Calculated properties

Ni5PdFeMn (space group Amm2), +1.5% biaxial strain in the (001) plane / PET-OMat-S (machine-learned potential) / V/N: 12.0 Å3/atom
Ni2SrGe2 (space group I4/mmm) / PBEsol / V/N: 17.3 Å3/atom
LaSr (space group Cmmm) / AM05 / V/N: 41.8 Å3/atom
TiHf3N4 (space group R-3m), +3% biaxial strain in the (0001) plane / PET-MAD-S 1.6 (machine-learned potential) / V/N: 11.5 Å3/atom
Mo2WZrN4 (space group P2/m), +3% uniaxial strain along [010] / r²SCAN / V/N: 10.7 Å3/atom
TiIn3O6 (space group R3), +1.2% uniaxial strain along [11-20] / SevenNet-l3i5 (machine-learned potential) / V/N: 12.8 Å3/atom
Pb2SrBaO6 (space group P4/mmm) / PBE / V/N: 16.2 Å3/atom
PbGe9 (space group Imm2), -1.5% uniaxial strain along [100] / PBEsol / V/N: 25.3 Å3/atom
Ni2Er3O7 (space group Cmcm) / PBE+U / V/N: 11.6 Å3/atom
ZrGeSi2O8 (space group Pm) / PBE / V/N: 9.7 Å3/atom
VBa3O5 (space group I4/mcm) / SevenNet-0 (machine-learned potential) / V/N: 18.3 Å3/atom
MoZrNa2O6 (space group R3) / PBEsol / V/N: 12.1 Å3/atom
Mg2SSe (space group P3m1) / PBEsol+D3(BJ) / V/N: 24.1 Å3/atom
3R-WS2 (space group R3m) / PBE+D3(BJ) / V/N: 17.4 Å3/atom [experiment: volume 17.74 Å³/atom (diffraction)]
AlScAs2 (space group P3m1), at 4 GPa / PET-OMat-S (machine-learned potential) / V/N: 24.6 Å3/atom
InLiO2 (space group P-6m2), at 4 GPa / PET-MAD-S 1.6 (machine-learned potential) / V/N: 11.9 Å3/atom
Ta6ZrC7 (space group R-3m), at 16 GPa / PBEsol / V/N: 10.7 Å3/atom
TiWO4 (space group Cmmm), -3% biaxial strain in the (100) plane / PBE / V/N: 10.6 Å3/atom
ZrO2 (space group P42/nmc), -2.4% biaxial strain in the (001) plane / LAK / V/N: 11.3 Å3/atom [experiment: unstrained ZrO2 (P42/nmc): volume 11.16 Å³/atom (diffraction)]
IrCu2Al3 (space group Fmm2), at 1.5 GPa / r²SCAN / V/N: 13.6 Å3/atom
Mn2PBr (space group Cm), +2% uniaxial strain along [100] / PET-OMat-S (machine-learned potential) (remark: doubtful: it relaxed to a cell whose proportions differ from the given one's by over 8%) / V/N: 18.2 Å3/atom
rutile VO2 (space group P42/mnm) / MACE-MPA-0 (machine-learned potential) / V/N: 10.3 Å3/atom [experiment: volume 9.77 Å³/atom (diffraction)]
SnZnO2 (space group Pm) / rev-vdW-DF2 / V/N: 15.3 Å3/atom
periclase (MgO), -1.2% biaxial strain in the (001) plane / PBE / V/N: 9.4 Å3/atom [experiment: unstrained MgO (Fm-3m): volume 9.34 Å³/atom (300 K, diffraction)]